DFT results

Formula  Space group  System  Theory  Remark  Result  lab value
InGa3P2As2  Pm  -  DFT-PBE  -  calculated bandgap 0.6 eV  -
Ni3Cu3Se5S  P3m1  -  DFT-PBEsol  -  electronic DOS in a window of about ±0.4 eV centered on the Fermi energy 0.546 states/eV per atom; energy of mixing ΔE_mix (reference states: CuNiS2 and CuNiSe2, both in space group P3m1) -0.447 meV atom⁻¹  -
CoAl6  C2/m  (001) surface, 19.0 Å film  DFT-r2SCAN  -  electronic DOS in a window of about ±0.2 eV centered on the Fermi energy 0.452 states/eV per atom  -
Be3CdS3Se  P3m1  -  DFT-PBEsol  -  calculated widest band gap in the vicinity of the Fermi level 2.082 eV; calculated ε(lowest unoccupied) − ε(highest occupied) 2.082 eV  -
Sb2SeTe2  R3m  sheet, N = 3 layers  HSEsol  doubtful  ionization potential (IP) 5.6 eV  -
BaSr2Sc2S6  I4mm  -  DFT-PBEsol  -  cell volume per atom 25 Å^3/atom  -
(110) chalcopyrite InCuSe2 surface  -  film thickness 4.1 Å  DFT-PBE  -  calculated E_g^dir 1.330 eV  bulk InCuSe2 (chalcopyrite, I-42d): band gap 1.04 eV (300 K)
ordered CdTe0.5S0.5  P-4m2  neutral S(i), 32-atom cell, μ_i = μ_i(pure element)  DFT-PBEsol  -  formation energy 0.7 eV  -
AlGa3In2N6  Cm  -  RPBE  -  average electron effective mass 0.14 mₑ  -
NiPdMn2  -  (110) film, approximately 8 Å thick, indexed in the ordered unit cell, with Cr on the outermost Mn sites  DFT-PBE  -  work function φ 4.2 eV  -
(010) ordered PdGe0.5Si0.5 surface  Pmc2_1  film thickness 6.3 Å  DFT-r2SCAN  doubtful  electronic DOS in a window of about ±0.2 eV centered on the Fermi energy 0.427 states/eV per atom  -
MnCdO2  C2/m  neutral Cd(Mn), supercell of 32 atoms  DFT-PBE  -  calculated ε(lowest unoccupied) − ε(highest occupied) 0.000 eV  -
Cs2S3  Cc  P(S) (4-fold site), sublattice concentration 1/18  DFT-PBEsol  -  substitution energy 0.2 eV  -
(010) WTi surface  Cmmm  film thickness 6.8 Å  DFT-r2SCAN  -  electronic DOS in a window of about ±0.2 eV centered on the Fermi energy 1.570 states/eV per atom  -
(11-20) ordered In0.2Al0.8Sb surface  R3m  film thickness 8.9 Å  revPBE  doubtful: it includes the strain energy of another functional's geometry  surface energy 0.4 J/m2  -
ordered Na0.75Li0.25H  Pm-3m  -  DFT-PBE  -  polycrystalline shear wave velocity 4.110 km s⁻¹; Debye temperature from elastic constants 574.3 K  -
IrO2  Pa-3  (001) surface, 9.7 Å film  DFT-PBEsol  -  work function φ 5.5 eV  -
TaNb4N5  Amm2  C substituting for N (site 3 of 5), 20% C  optB86b-vdW  -  electronic DOS in a window of about ±0.4 eV centered on the Fermi energy 0.350 states/eV per atom  -
(11-20) AlInPAs surface  R3m  film thickness 4.1 Å  DFT-r2SCAN  doubtful: it includes the strain energy of another functional's geometry  surface energy 0.6 J/m2  -
(110) ZrNF surface  F-43m  film thickness 5.5 Å  DFT-PBE  -  ionization potential (IP) 4.9 eV  -
Ba2ZrSnO6  P4/mmm  neutral Ba vacancy, 30-atom cell  DFT-PBEsol  doubtful  total spin magnetic moment of the cell 0.424 μB; highest spin moment of any atom 0.044 μB  -
InNaSe2  R-3m  Ti(In), doped with 25% titanium  HSEsol  doubtful  calculated widest band gap in the vicinity of the Fermi level 0.706 eV; total spin magnetic moment of the cell 1 μB  -
Sc4YN5  C2/m  -  DFT-PBEsol  without LO-TO splitting  ω_max(Γ) 612 cm^-1  -
AgNO3  R3c  Cd(Ag), doped with 25% cadmium  DFT (LDA)  doubtful  total spin magnetic moment of the cell 0.185 μB; highest spin moment of any atom 0.043 μB  -
(11-20) anti-CdCl2-type Cs2O surface  -  film thickness 10.3 Å  HSE06@PBE  -  calculated E_g^dir 2.127 eV  bulk Cs2O (R-3m): smallest direct gap 2.2 eV (powder, 4.2 K, optical absorption)
NaLiTaNbO6  R3  neutral O vacancy (3-fold site), 40-atom cell  DFT-PBEsol  -  average outward movement of the atoms coordinating the defect site 0.082 Å; displacement d_max of the most displaced host atom 0.200 Å  -
GeSi7  R3  -  rSCAN  -  electronic DOS in a window of about ±0.4 eV centered on the Fermi energy 0.093 states/eV per atom  -
Al2Ga2N3P  P3m1  Se(P), sublattice concentration 1/4  DFT-PBEsol  -  a 3.311 Å; length of lattice vector c 11.06 Å; average distance from the dopant site to its 4 nearest neighbors 2.384 Å; volume change per atom 1.484 %  -
RuCo3Si8  Pm-3m  -  DFT-r2SCAN  doubtful: it includes the strain energy of another functional's geometry  energy of mixing ΔE_mix (reference states: CoSi2 and RuSi2, both in space group Fm-3m) 6.333 meV atom⁻¹  -
1T-TiSe2  P-3m1  sheet, N = 3 layers  DFT (LDA)  -  cleavage energy E_cl 0.3 J/m2  -
(10-10) ordered ZnS0.5Se0.5 surface  P6_3mc  film thickness 6.7 Å  DFT (LDA)  -  ionization potential (IP) 5.7 eV  -
(10-11) Cd2BaSb2 surface  P-3m1  film thickness 7.5 Å  DFT-PBEsol  -  electron affinity 3.3 eV  -